Computed values

## rutile iridium dioxide, (100) biaxial strain, ε = -0.75%
DFT-PBEsol results
lattice constant c: 3.130 Å
density: 11.86 g/cm³
mean distance to the nearest neighbour: 1.951 Å
shortest distance from Ir to its first shell of neighbours: 1.951 Å
longest distance from Ir to its first shell of neighbours: 1.982 Å
strain normal to the (100) plane: 1.111 %
experimental value: unstrained IrO2 (C4 (rutile) type, P42/mnm): a = 4.5, c = 3.15 Å; unstrained IrO2 (tetragonal, P42/mnm): density 11.72 g/cm³

## hexagonal close-packed zinc, (11-20) biaxial strain, ε = +1.5%
DFT-PBEsol results
remark: doubtful
lattice constant c: 4.970 Å
longest distance from Zn to its first shell of neighbours: 2.916 Å
experimental value: unstrained Zn (hcp, P63/mmc): a = 2.66, c = 4.937 Å

## AlB2-type zirconium diboride (space group P6/mmm), (10-10) biaxial strain, ε = +1%
DFT-PBEsol results
lattice constant c: 3.541 Å
density: 6.096 g/cm³
mean distance to the nearest neighbour: 2.055 Å
shortest distance from B to its first shell of neighbours: 1.815 Å
longest distance from B to its first shell of neighbours: 1.835 Å
strain normal to the (10-10) plane: -0.315 %
experimental value: unstrained ZrB2 (AlB2 type, P6/mmm): density 6.09 g/cm³ (X-ray density); unstrained ZrB2 (P6/mmm): a = 3.167, c = 3.529 Å

## AlB2-type NbB2 (space group P6/mmm), +2% uniaxial strain along [11-20]
DFT-PBEsol results
lattice constant c: 3.264 Å
density: 6.891 g/cm³
mean distance to the nearest neighbour: 1.995 Å
shortest distance from Nb to its first shell of neighbours: 2.419 Å
longest distance from Nb to its first shell of neighbours: 2.440 Å
mean transverse strain: -0.440 %
experimental value: unstrained NbB2 (hexagonal, P6/mmm): density 6.97 g/cm³; unstrained NbB2 (ε, AlB2 type, P6/mmm): a = 3.089, c = 3.3 Å

## A7 antimony, (10-10) biaxial strain, ε = -1%
DFT-PBEsol results
lattice constant c: 10.96 Å
density: 6.862 g/cm³
mean distance to the nearest neighbour: 2.916 Å
shortest distance from Sb to its first shell of neighbours: 2.916 Å
longest distance from Sb to its first shell of neighbours: 3.280 Å
strain normal to the (10-10) plane: 0.853 %
experimental value: unstrained Sb (R-3m): density 6.62 g/cm³ (as-cast); unstrained Sb (rhombohedral, R-3m): a = 4.307, c = 11.273 Å (hexagonal axes)

## tetragonal PbTiO3 (space group P4mm), -3% biaxial strain in the (001) plane
DFT-PBEsol results
remark: doubtful
lattice constant c: 4.677 Å
shortest distance from O to its first shell of neighbours: 1.751 Å
strain normal to the (001) plane: 9.799 %
experimental value: unstrained PbTiO3 (tetragonal perovskite, P4mm): a = 3.902, c = 4.156 Å (single crystal, 298 K, neutron diffraction)

## hexagonal WC (space group P-6m2), +2.25% biaxial strain in the (10-10) plane
DFT-PBEsol results
lattice constant c: 2.892 Å
density: 15.31 g/cm³
mean distance to the nearest neighbour: 2.203 Å
shortest distance from C to its first shell of neighbours: 2.203 Å
longest distance from C to its first shell of neighbours: 2.225 Å
strain normal to the (10-10) plane: -1.261 %
experimental value: unstrained WC (hexagonal, P-6m2): a = 2.906, c = 2.838 Å (X-ray diffraction), density 15630 kg/m³, or 15.63 g/cm³

## AlBN2 (space group P3m1), (10-10) biaxial strain, ε = -1.2%
DFT-PBEsol results
lattice constant c: 4.613 Å
density: 3.375 g/cm³
mean distance to the nearest neighbour: 1.628 Å
shortest distance from N to its first shell of neighbours: 1.507 Å
longest distance from N to its first shell of neighbours: 1.872 Å
strain normal to the (10-10) plane: 0.907 %

## O3-NaRhO2, (11-20) biaxial strain, ε = +1%
DFT-PBEsol results
lattice constant c: 15.43 Å
density: 5.999 g/cm³
mean distance to the nearest neighbour: 2.145 Å
shortest distance from Rh to its first shell of neighbours: 2.065 Å
longest distance from Rh to its first shell of neighbours: 2.073 Å
strain normal to the (11-20) plane: -0.592 %
experimental value: unstrained NaRhO2 (R-3m): a = 3.097, c = 15.527 Å (diffraction)

## hexagonal lithium phosphide
DFT-r2SCAN results
lattice constant c: 7.549 Å
density: 1.482 g/cm³
experimental value: a = 4.264, c = 7.579 Å (Na3As type), density 1.43 g/cm³ (hexagonal)

## wurtzite silicon carbide, (10-10) biaxial strain, ε = -0.75%
DFT-PBEsol results
lattice constant c: 5.013 Å
density: 3.255 g/cm³
mean distance to the nearest neighbour: 1.876 Å
shortest distance from C to its first shell of neighbours: 1.876 Å
longest distance from C to its first shell of neighbours: 1.887 Å
strain normal to the (10-10) plane: 0.254 %
experimental value: unstrained SiC (2H (wurtzite), P63mc): a = 3.08, c = 5.05 Å; unstrained SiC (2H wurtzite, P63mc): density 3.2 g/cm³ (single crystal, X-ray density, X-ray diffraction)

## aluminium phosphate (space group I-4), pressurized to 8 GPa
DFT-PBEsol results
remark: doubtful
lattice constant c: 7.586 Å